Simulation summary

According to DFT (PBE), NbW$_6$ (Fmmm) (remark: doubtful: the average over energy may be far from the value at the Fermi level itself, and can even change the other way) has an electronic density of states near the Fermi level (within about 0.4 eV) of 0.464 states/eV per atom.
At the DFT (r2SCAN) level, a Ru dopant on a Ni site (Ru$_{\mathrm{Ni}}$) in LiNiGa$_2$ (Fm$\bar{3}$m) (sublattice concentration 1/8) shows a substitution energy of 0.07 eV.
According to DFT (PBEsol), neutral Te on the Se site (Te$_{\mathrm{Se}}$) in Pb$_3$CdSe$_2$Te$_2$ (R$\bar{3}$m) (simulation box of 32 atoms) has a mean outward displacement of first-shell atoms from the defect site of 0.092 Å and a largest displacement magnitude among host-lattice atoms of 0.113 Å.
According to MACE-MPA-0 (machine-learned potential), Fe3Ni2 (R-3m) has a lowest zone-center optical phonon frequency (negative if imaginary) of 159.7 cm^-1.
At the DFT (PBEsol) level, the (11-20) surface of LiInTe2 (P3m1) (11.3 Å film) shows an electron affinity (EA) of 4.45 eV.
According to GFN1-xTB (tight binding), Ga2AlP2As (P3m1) has a modulus of rigidity (Hill average) of 30.86 GPa, a VRH Young's modulus of 78.71 GPa, a C$_{11}$ of 105.8 GPa, a C$_{12}$ of 41.36 GPa, a C$_{13}$ of 29.52 GPa and a C$_{33}$ of 113.0 GPa.
At the HSE06@PBE level, the zincblende AlAs (1 1 0) surface (4.1 Å thick layer) shows a calculated bandgap of 2.66 eV. In experiments on bulk AlAs (zincblende, F-43m), the band gap is 2.15 eV (300 K, indirect, excitonic gap, photoluminescence).
According to DFT (LDA), SnSiC$_2$ (P$\bar{4}$m2) has a highest zone-center phonon frequency of the computed cell of 736.8 cm^-1.
According to PET-MAD-S 1.6 (machine-learned potential), HfTiN$_2$ (P$\bar{6}$m2) has a C$_{44}$ of 154.8 GPa.
At the DFT (PBEsol) level, the MgGeN$_2$ (11$\bar{2}$0) surface (P3m1) (4.8 Å thick layer) shows an electron affinity (EA) of 4.41 eV.
At the hybrid DFT (HSE06) level, SiP$_2$ (Pbam) shows a calculated lowest direct bandgap of 1.280 eV. In experiments on it, the optical gap is 1.89 eV (300 K, optical absorption).
According to DFT (r2SCAN), the (11-20) surface of In2NAs (R3m) (3.9 Å film) (remark: doubtful: it includes the strain energy of another functional's geometry) has a γ$_{surf}$ of 0.37 J/m2.